crystal	symmetry	functional	remark	compression modulus [GPa]	measured
GaBPSb	#160	DFT (PBE)	-	82	-
LiAlSi2N4	#82	PET-OMAD-S+D3(BJ) (machine-learned potential)	-	190	-
ordered Hf0.75Ti0.25N	#65	DFT (PBEsol)	-	280	-
LiCuFBr	#160	PET-MAD-S 1.6 (machine-learned potential)	-	34	-
Ti4ZnSiC2	#187	PET-OMat-S (machine-learned potential)	-	136	-
ordered In0.5Ga0.5Sb	#156	SevenNet-l3i5 (machine-learned potential)	-	35	-
ordered Ga0.5Al0.5Sb	#156	MACE-MPA-0 (machine-learned potential)	-	51	-
Sr2Hg4CdAl	#166	PET-OMAD-S (machine-learned potential)	-	43	-
tungsten trisulphide	#221	DFT (PBEsol)	-	105	-
ordered Hf0.5Zr0.5S2	#11	SevenNet-l3i5 (machine-learned potential)	-	72	-
face-centered cubic cobalt	-	DFT-LDA	-	261	bulk modulus = 182 GPa (300 K)
Pt2Pd2GeSi3	#6	SevenNet-0 (machine-learned potential)	-	137	-
PtAg5	#164	MACE-MPA-0 (machine-learned potential)	-	104	-
Sc4YAlN6	#5	PET-OMAD-S (machine-learned potential)	-	198	-
half-Heusler ThNiSn	-	SevenNet-l3i5 (machine-learned potential)	-	121	-
B2SbAs	#115	DFT (PBE)	-	109	-
CdHgZnSe3	#156	Stillinger-Weber (force field)	-	57	-
Li2TaPO6	#148	MACE-MPA-0+D3(BJ) (machine-learned potential)	-	180	-
Ni2Cu3Al	#6	PET-OMat-S (machine-learned potential)	-	152	-
SrSnPCl	#160	PET-OMat-S (machine-learned potential)	doubtful: it relaxed to a cell whose proportions differ from the given one's by over 8%	22	-
In2Ga3AlSb6	#156	SevenNet-0 (machine-learned potential)	-	40	-
Sr2CdAlBi4	I-4m2	PET-OMAD-S (machine-learned potential)	-	35	-
cubic perovskite cesium strontium fluoride	-	DFT (PBEsol)	-	45	-
3C-elemental silver	-	SevenNet-l3i5 (machine-learned potential)	-	93	bulk modulus = 105 GPa